(100)-oriented ordered Sn₀.₂₅Si₀.₇₅ surface in C2/m, H-terminated 6.6 Å slab
functional: HSE06@PBE
theoretical Eg^dir: 1.816 eV

(010)-oriented ordered Ge₀.₅Si₀.₅O₂ surface in Cmmm, 9.2 Å slab
functional: PBEsol
E_vac − E_CBM: 5.48 eV

Ru2GaBi in P21, (001) surface, 10.1 Å film
functional: PBEsol
average nearest-neighbor distance ⟨dNN⟩: 2.567 Å
distance between the top and bottom atomic planes of the slab: 9.106 Å
minimum interatomic distance: 2.482 Å

tantalum chromium selenide (Ta₃CrSe₈), sheet
functional: HSE06
remark: doubtful: this k-mesh is coarse for a metal
electron work function: 4.77 eV

TiVO4 in Cmmm, (010) surface, 6.5 Å film
functional: AM05
net spin moment: 0.17 Bohr magnetons per atom

ordered Hf₀.₁₂₅Ti₀.₈₇₅Si in Pm
functional: r2SCAN
length of lattice vector a: 5.027 Å
b lattice parameter: 3.646 Å
lattice parameter c: 13.12 Å

(112̄0)-oriented CsLaNF surface in R3m, 5.8 Å slab
functional: RPBE
remark: doubtful
theoretical band-gap energy: 1.07 eV

(112̄0)-oriented MgGeN₂ surface in P3m1, 16.0 Å slab
functional: PBE
ionization potential: 4.59 eV

gallium sulfide (GaS) in R3̄m
functional: PBE+D3(BJ)
length of lattice vector a: 3.618 Å
lattice parameter c: 23.11 Å
measured: a = 3.605, c = 23.45 Å (3-layer polytype, powder X-ray diffraction)

GeTi₃O₈ in C2/m, neutral O vacancy (VO) (site 1 of 3), 48-site supercell, all Δμ = 0 relative to the elemental phases
functional: r2SCAN
remark: doubtful
defect formation enthalpy ΔHf: 4.42 eV

barium strontium titanium oxide (BaSrTi₂O₆) in Amm2
functional: PBE
length of lattice vector a: 3.960 Å
b lattice parameter: 7.925 Å
lattice parameter c: 8.214 Å
mass density: 5.368 g cm⁻³
average nearest-neighbor distance ⟨dNN⟩: 2.078 Å
Ti–neighbour distance averaged over the 5 closest atoms: 1.959 Å

CaCdZn intermetallic in Ima2, (010) surface plane, 4.0 Å slab
functional: PBE
DOS near EF (about ±0.2 eV): 0.603 states/eV per atom

TiWAl₄ intermetallic in Amm2
functional: LDA
DOS near EF (about ±0.2 eV): 0.625 states/eV per atom

(100)-oriented SiGeN₂O surface in P2₁, 4.8 Å slab
functional: HSE06@PBE
theoretical band-gap energy: 4.36 eV

Rb₄MoSe₂S₂ in Cmm2
functional: r2SCAN+rVV10
max. atomic spin moment ms: 1.510 μ_B

PtZnAl₄ intermetallic, (100) film, thickness ≈ 9 Å
functional: RPBE
DOS near EF (about ±0.2 eV): 0.406 states/eV per atom